[revTPSS] cubic Laves phase Pd2Sr: DOS within ~0.2 eV of E_F = 0.476 states/eV per atom
[PBEsol] Mg2CoSn in P63/mmc, -1% uniaxial strain along [11-20]: DOS within ~0.2 eV of E_F = 0.560 states/eV per atom, energy difference ΔE with respect to the unstrained lattice = 0.598 meV per atom, σ (uniaxial, tension positive) = -1.191 GPa
[LAK] PdHf2 in I4/mmm: DOS within ~0.2 eV of E_F = 0.654 states/eV per atom, mean Fermi velocity ⟨v_F⟩ = 4.681 10⁵ m/s
[HSE06] zirconium monosulfide (ZrS) in P-62m: DOS within ~0.2 eV of E_F = 0.209 states/eV per atom
[MS-B86bl] SnSi2 in Imma, -2.25% biaxial strain in the (001) plane, other dimensions held: DOS within ~0.2 eV of E_F = 0.124 states/eV per atom
[AM05] Hf2WAl3 in R-3m: DOS within ~0.2 eV of E_F = 0.654 states/eV per atom
[LDA] Zn2Zr6P in P-62m: DOS within ~0.2 eV of E_F = 1.294 states/eV per atom
[r2SCAN+SOC] AuRbCsF6 in Cm, +3% equibiaxial strain in (010), other strain components zero (remark: doubtful: the average over energy may be far from the value at the Fermi level itself, and can even change the other way): DOS within ~0.2 eV of E_F = 0.605 states/eV per atom
[PBEsol] ZnMoNbTi in P4mm, under uniaxial strain of -3% in the [001] direction, other dimensions fixed: DOS within ~0.2 eV of E_F = 0.782 states/eV per atom, mean Fermi velocity ⟨v_F⟩ = 3.020 10⁵ m/s, energy difference ΔE with respect to the unstrained lattice = 10.72 meV per atom, σ (uniaxial, tension positive) = -7.855 GPa
[HSE06] CuAgHf2 in P4mm: DOS within ~0.2 eV of E_F = 0.459 states/eV per atom, mean Fermi velocity ⟨v_F⟩ = 5.148 10⁵ m/s, G_VRH = 56.93 GPa, isotropic Young's modulus in the Voigt–Reuss–Hill (VRH) scheme = 147.9 GPa, C11 = 179.7 GPa, C12 = 87.73 GPa
[LDA] Sn2AuNi2 in P3m1, under 12 GPa: DOS within ~0.2 eV of E_F = 0.357 states/eV per atom
[vdW-DF-cx] Mo3S4Se2 in Cm, same cell size and shape as Hf3S4Se2: DOS within ~0.2 eV of E_F = 0.802 states/eV per atom, spin polarization around the Fermi energy = 11.81 %, maximum local spin moment = 0.770 μ_B
[HSE06] Fe7Mn in Fm-3m, same cell size and shape as MnNi7: DOS within ~0.2 eV of E_F = 0.422 states/eV per atom, spin polarization around the Fermi energy = -52.42 %, maximum local spin moment = 3.695 μ_B
[LDA] Hf4Ru in I4/m, at 6 GPa: DOS within ~0.2 eV of E_F = 1.053 states/eV per atom
[AM05] Ga2BaSb in P4mm: DOS within ~0.2 eV of E_F = 0.343 states/eV per atom, mean Fermi velocity ⟨v_F⟩ = 4.967 10⁵ m/s, ħω_p (directional average) = 3.022 eV, ω_p (basal plane) = 3.640 eV, ħω_p,c = 0.942 eV, ρ_0λ averaged over transport directions = 33.21 10⁻¹⁶ Ω m²
[HSE03+SOC] PtZnAs in F-43m, same cell size and shape as MgPtAs: DOS within ~0.2 eV of E_F = 0.343 states/eV per atom, mean Fermi velocity ⟨v_F⟩ = 8.265 10⁵ m/s
[r2SCAN] gold (Au) in Fm-3m, ε_[001] = +3%, uniaxial: DOS within ~0.2 eV of E_F = 0.271 states/eV per atom, mean Fermi velocity ⟨v_F⟩ = 14.27 10⁵ m/s, ħω_p (directional average) = 9.130 eV, ω_p (basal plane) = 9.128 eV, ħω_p,c = 9.134 eV, ρ_0λ averaged over transport directions = 8.534 10⁻¹⁶ Ω m² [measured: unstrained Au (Fm-3m): plasma energy 9 eV (Drude, interband term separate), plasma energy 9.01 eV (unscreened Drude value), plasma energy 9.03 eV (Drude fit by eye to infrared optical constants)]
[rev-vdW-DF2] PtTa5 in Cmmm: DOS within ~0.2 eV of E_F = 0.788 states/eV per atom
[r2SCAN] W2Al in I4/mmm: DOS within ~0.2 eV of E_F = 0.695 states/eV per atom, mean Fermi velocity ⟨v_F⟩ = 3.972 10⁵ m/s
[HSE06] PdCaSiN in P4/nmm (remark: doubtful: the k-mesh, or the interpolation on it, may be too coarse): DOS within ~0.2 eV of E_F = 0.118 states/eV per atom
[AM05] NbWCN in Pmma, same cell size and shape as TaNbCN: DOS within ~0.2 eV of E_F = 0.294 states/eV per atom
[HSE06] HfMo2VC4 in I4/mmm: DOS within ~0.2 eV of E_F = 0.416 states/eV per atom
[AM05] Ga4NP2Sb in P3m1, ε_[1-100] = -1%, uniaxial: DOS within ~0.2 eV of E_F = 0.122 states/eV per atom
[r2SCAN] GaAl2CaSi in I4mm, same cell size and shape as BaAl2GaSi: DOS within ~0.2 eV of E_F = 0.419 states/eV per atom